ordered LaP0.5As0.5 in No. 166 | r2SCAN | ΔHf -1.84 eV per atom
BaAlAu2Ga in No. 119 | HSE12 | cell volume per atom 23.4 Å³ per atom
NiBiTe in No. 31 | HSE06 | density of states within about 0.2 eV of the Fermi energy 0.436 states/eV per atom
CaLi2As2 in P-3m1, on the lattice of CaCu2As2 | HSE06 | theoretical bandgap energy 0.00 eV
La2NiPd in No. 123 | PET-OMat-S (machine-learned potential) | Hill shear modulus 11.95 GPa | VRH Young's modulus 33.77 GPa | elastic tensor component C11 93.94 GPa | elastic tensor component C12 48.46 GPa | elastic tensor component C13 50.40 GPa | elastic tensor component C33 92.50 GPa
KLa2NbO6 in No. 12, +3% (010) biaxial strain, out-of-plane dimension fixed | optB88-vdW | theoretical bandgap energy 3.74 eV
SrNbNiAs2 in No. 119 | PET-OMat-S (machine-learned potential) | bulk modulus K 67 GPa
AlBP2 in No. 160, pressure: 6 GPa | r2SCAN | relative change in volume ΔV/V0 -4.878 %
A15 V3Ir, (111) in-plane biaxial strain of +2.4% | PBEsol | cell volume per atom 13.6 Å³ per atom [observed: unstrained V3Ir (Pm-3n): volume = 13.70 Å³/atom (diffraction)]
CaAl4 in I4/mmm | LDA | density of states within about 0.2 eV of the Fermi energy 0.341 states/eV per atom
Be2Zn2Se3Te in No. 160 | sX-LDA | theoretical Eg (direct) 1.698 eV
GeSn3O8 in Pmmm | LDA (remark: doubtful: it includes the strain energy of another functional's geometry) | ΔHf -1.84 eV per atom
Ba2ZrMnO6 in No. 225 | PET-OMat-S (machine-learned potential) (remark: not the ground state) | bulk modulus K 146 GPa
Ca2PdInN in No. 123 | LDA | density of states within about 0.2 eV of the Fermi energy 0.625 states/eV per atom
Sr6CuN in No. 12 | PET-MAD-S 1.6 (machine-learned potential) | softest optical mode frequency at q = 0 (negative if unstable) 57.38 cm⁻¹
ordered Be2Si0.5Ge0.5 in No. 166 | HSE06 (remark: doubtful: it includes the strain energy of another functional's geometry) | ΔHf 0.24 eV per atom